Simulation summary

Q: What does PET-OMAD-S (machine-learned potential) give for a gallium atom occupying a silicon lattice site (site 2 of 2) in SnSi2Ge3 (P3m1) (1 in 8)?
A: The ΔE_sub is -0.16 eV.

Task: estimate the AM05 result for the neutral platinum self-interstitial in vacancy-ordered double perovskite Cs2PtI6 (36-atom cell) (remark: doubtful).
Answer: net spin magnetization integrated over the cell 0.160 μ_B and maximum atom-resolved spin moment 0.021 μ_B

Q: What does r2SCAN+rVV10 give for FeAlO3 (R32)?
A: The maximum atom-resolved spin moment is 3.780 μ_B.

Q: What does DFT (PBEsol) give for an aluminum atom occupying a lead lattice site in a sheet of PbSb2Te4 (1 in 4)?
A: The lattice parameter a is 4.298 Å, the thickness between the outermost atoms is 11.04 Å, the avg. dopant–NN distance (6 neighbors) is 2.928 Å and the relative change in area per atom is -0.351 %.

Q: What does r2SCAN+rVV10 give for an indium atom occupying a tungsten lattice site in WTaSeTe3 (P3m1) (1 in 4)?
A: The density of states within about 0.4 eV of the Fermi energy is 0.603 states/eV per atom.

Task: estimate the DFT-LDA result for ordered W0.25Mo0.75Te0.75S0.5Se0.75 (Pm).
Answer: calculated energy band gap 0.61 eV

Task: estimate the DFT-LDA result for o-HfO2 (Pca2_1).
Answer: calculated largest gap near EF 4.222 eV and calculated electronic gap between occupied and empty levels 4.222 eV
When HfO2 (monoclinic, P21/c) is measured, the band gap is 5.7 eV.

Q: What does PET-OMAD-S (machine-learned potential) give for GeSi3C3Sn (P3m1)?
A: The cell volume per atom is 13.9 Å3/atom.

Q: What does DFT-LDA give for a neutral germanium-on-silicon antisite in ordered RuGe0.25Si0.75 (R3) (32-atom cell)?
A: The average nearest-neighbor outward relaxation at the defect site is 0.019 Å and the largest displacement magnitude among host-lattice atoms is 0.052 Å.

Q: What does TPSS give for a (010) slab of GeSe2 (Fdd2) (15.7 Å film)?
A: The ionization energy is 5.87 eV.

Q: What does MS2 give for a (11-20) slab of GaAl2P3 (P3m1) (7.7 Å film) (remark: doubtful: it includes the strain energy of another functional's geometry)?
A: The surface energy σ is 1.00 J m-2.

Task: estimate the PET-OMAD-S (machine-learned potential) result for a (001) slab of rock-salt ScSb (5.9 Å film).
Answer: surface energy σ 0.62 J m-2

Task: estimate the PET-MAD-S 1.6 (machine-learned potential) result for a (11-20) slab of TaW2MoN4 (P3m1) (4.3 Å film).
Answer: surface energy σ 2.61 J m-2

Q: What does DFT-LDA give for In3P2As (P-3m1) (remark: doubtful: it includes the strain energy of another functional's geometry)?
A: The formation energy from the elements is -0.04 eV/atom.

Task: estimate the DFT (PBE) result for the (11-20) surface of ZnSnN2 (R3m) (8.5 Å film).
Answer: calculated minimum direct band gap 0.247 eV

Q: What does SevenNet-0 (machine-learned potential) give for a silver atom occupying an indium lattice site in Heusler LuCu2In (1 in 8)?
A: The ΔE_sub is 0.74 eV.

Task: estimate the DFT-LDA result for Zr5CN4 (I4/mmm).
Answer: density of states within about 0.2 eV of the Fermi energy 0.303 states/eV per atom

Q: What does DFT (PBE) give for AgTlSe (Pnma)?
A: The calculated largest gap near EF is 0.609 eV and the calculated electronic gap between occupied and empty levels is 0.609 eV.

Q: What does DFT (PBEsol) give for Si-XII?
A: The lattice parameter a is 9.380 Å, the unit cell dimension c is 5.610 Å, the mass density is 2.618 g/cm3, the average nearest-neighbor distance ⟨dNN⟩ is 2.362 Å and the closest contact distance among atoms other than hydrogen is 2.362 Å.
When Si (cubic, Fd-3m) is measured, the density is 2.33 g/cm³ (298 K).

Q: What does r2SCAN meta-GGA give for Ti2NiSn (Ama2)?
A: The cell volume per atom is 16.3 Å3/atom.

Task: estimate the DFT-LDA result for a sheet of 2H-TaS2 (P63/mmc) (2 layers).
Answer: work function Φ 6.19 eV
In experiments on TaS2 (P63/mmc), the work function is 5.6 eV.

Q: What does revPBE give for the (11-20) surface of PtCoOSe (R3m) (7.9 Å film) (remark: doubtful: it includes the strain energy of another functional's geometry)?
A: The surface energy σ is 0.36 J m-2.

Q: What does r2SCAN+rVV10 give for wolframite InTaO4 (P2/c)?
A: The cell volume per atom is 12.0 Å3/atom.
As measured, it has a volume of 11.98 Å³/atom (diffraction).

Task: estimate the PBE0@PBE result for cristobalite-type AlPO4 (I-4).
Answer: calculated energy band gap 8.24 eV
Measurements on AlPO4 (phase not stated) find an optical gap of 8.1 eV.